Simulation summary

α-titanium, [1$\bar{1}$00] axis strained uniaxially by -1.6% by MACE-MPA-0 (machine-learned potential) → average volume per atom 17.2 Å³/atom; vs measured: unstrained Ti (P63/mmc): volume = 17.64 Å³/atom (diffraction)
cadmium metagermanate ilmenite by optPBE-vdW → average volume per atom 11.9 Å³/atom; vs measured: CdGeO3 (C2/c): volume = 12.98 Å³/atom (diffraction)
Ge$_{2}$LaMgPt [I$\bar{4}$m2] by WC → average volume per atom 19.9 Å³/atom
Mo$_{3}$Se$_{7}$TaTe [P3m1], pressurized to 4.5 GPa by rVV10 → average volume per atom 20.7 Å³/atom
germanium disulphide [P4$_{1}$2$_{1}$2] by r2SCAN-L → average volume per atom 23.7 Å³/atom; vs measured: GeS2 (I-42d): volume = 22.88 Å³/atom (diffraction)
Al$_{3}$CdGe$_{2}$Y$_{3}$ [P$\bar{6}$2m] by HSE03 → average volume per atom 21.0 Å³/atom
Si$_{7}$Sn [R3m], -2% (0001) biaxial strain by DFT (r2SCAN) → average volume per atom 21.1 Å³/atom
GaBAs2 [P3m1] by PET-OMAD-S+D3(BJ) (machine-learned potential) → average volume per atom 17.4 Å³/atom
AlO$_{6}$RuSr$_{2}$ [Fm$\bar{3}$m], +0.5% (001) biaxial strain by hybrid DFT (HSE06) (remark: not the ground state) → average volume per atom 11.4 Å³/atom
cubic antiperovskite AlLa$_{3}$N by PET-OMAD-S (machine-learned potential) → average volume per atom 26.0 Å³/atom
CuLuS$_{2}$ [P3m1] by SevenNet-0+D3(BJ) (machine-learned potential) → average volume per atom 18.9 Å³/atom; vs measured: CuLuS2 (Pnma): volume = 20.06 Å³/atom (diffraction)
Al$_{4}$HgSSb$_{4}$ [R3m] by hybrid DFT (HSE06) → average volume per atom 28.7 Å³/atom
PdPt$_{2}$Sb$_{2}$ [R$\bar{3}$m] by AM05 → average volume per atom 19.7 Å³/atom
K$_{2}$Li$_{2}$O$_{4}$Th [C2/m], -2.25% (001) biaxial strain by PET-MAD-S 1.6 (machine-learned potential) → average volume per atom 15.4 Å³/atom
AsCd$_{2}$Cl [I$\bar{4}$2d] by DFT (PBEsol) → average volume per atom 28.7 Å³/atom
CsGaSe$_{4}$Zn$_{2}$ [I222] by optB86b-vdW+U → average volume per atom 29.5 Å³/atom
LaScSe$_{2}$ [R$\bar{3}$m] by DFT (r2SCAN) → average volume per atom 24.1 Å³/atom
Pt$_{3}$Ta [Fmmm] by hybrid DFT (HSE06) → average volume per atom 15.5 Å³/atom; vs measured: Pt3Ta (Pmmn): volume = 15.39 Å³/atom (diffraction)
AgCd$_{2}$Se$_{4}$Tl [I$\bar{4}$2m] by PET-OMAD-S (machine-learned potential) → average volume per atom 28.3 Å³/atom
C$_{2}$Hf$_{3}$N$_{2}$Ti [P4mm] by BEEF-vdW → average volume per atom 11.7 Å³/atom
HfN$_{6}$Nb$_{2}$V$_{3}$ [P312] by DFT (PBEsol) → average volume per atom 9.8 Å³/atom
MgRhZn [Imma] by hybrid DFT (HSE06) → average volume per atom 15.8 Å³/atom
tetragonal barium metatitanate, -1.6% (110) biaxial strain by DFT (r2SCAN) → average volume per atom 12.7 Å³/atom; vs measured: unstrained BaTiO3 (P4mm): volume = 12.86 Å³/atom (diffraction)
bismuth orthoniobate [Cmc2$_{1}$] by DFT (PBEsol) → average volume per atom 13.7 Å³/atom; vs measured: BiNbO4 (P-1): volume = 13.55 Å³/atom (diffraction)
rock-salt scandium monophosphide [Fm$\bar{3}$m] by r2SCAN+rVV10 → average volume per atom 18.7 Å³/atom; vs measured: volume = 18.74 Å³/atom (diffraction)
Al$_{5}$As$_{2}$P$_{3}$ [R3m], -0.75% (0001) biaxial strain by DFT (r2SCAN) → average volume per atom 21.2 Å³/atom
Cd$_{3}$Mg$_{2}$SSe$_{4}$ [R3m] by vdW-DF3-opt1 → average volume per atom 26.9 Å³/atom
Cd4Zn3S5Te2 [R3m], +1% biaxial strain in the (0001) plane by PET-OMat-S+D3(BJ) (machine-learned potential) → average volume per atom 25.3 Å³/atom
N$_{4}$TiW$_{3}$ [P$\bar{6}$m2] by DFT (r2SCAN) → average volume per atom 10.0 Å³/atom
K2Li4PSb [Pmm2] by PBEsol+D3(BJ) → average volume per atom 22.3 Å³/atom
AuInSTe [Cc] by hybrid DFT (HSE06) (remark: doubtful: two programs disagree under PBEsol) → average volume per atom 30.7 Å³/atom
AuCuSi$_{2}$Sr [I$\bar{4}$m2], [001] axis strained uniaxially by -1.6% by MS0 → average volume per atom 18.2 Å³/atom